First-principles data

Compound	Space group	System	Theory	Debye temperature from elastic constants [K]	measured
hexagonal TaZrN2	P-6m2	-	DFT-PBEsol	584.1	-
Pt	Fm-3m	-	AM05	243.9	Debye temperature = 230 K (approximate value)
cubic Cu	Fm-3m	-	DFT-r2SCAN	370.7	Debye temperature = 315 K (fcc, 298 K)
B2 RuTi	Pm-3m	-	PW91	480.9	-
rocksalt ScS	-	-	DFT-PBEsol	508.9	-
tetragonal TaHfC2	P4/nmm	2:2 superlattice	DFT-PBEsol	577.0	-
hexagonal BiBaLi	P63/mmc	-	DFT-PBEsol	200.8	-
orthorhombic Ni2HfSi2	Fmmm	-	PET-OMAD-S (machine-learned potential)	393.7	-
hcp Ru	P63/mmc	-	DFT (LDA)	581.5	Debye temperature = 555 K (compiled low-temperature limit)
tetragonal Sc2SN	P4/mmm	-	DFT-PBEsol	695.5	-
rhombohedral TaHfC	R3m	-	DFT-PBEsol	275.1	-
hcp Zr	-	-	DFT-PBE	264.5	Debye temperature = 291 K (low-temperature value)
TaSiC2	R3m	-	DFT-PBEsol	493.8	-
cubic LaSe	Fm-3m	constrained to the LaSb lattice	DFT-PBEsol	199.3	unstrained LaSe (NaCl type, Fm-3m): Debye temperature = 231 K (calorimetric, from specific heat at helium temperatures)
TiTaGe2	P4/mmm	-	DFT-r2SCAN	339.9	-
tetragonal ordered Ta0.5Nb0.5C	P-4m2	-	DFT-r2SCAN	427.6	-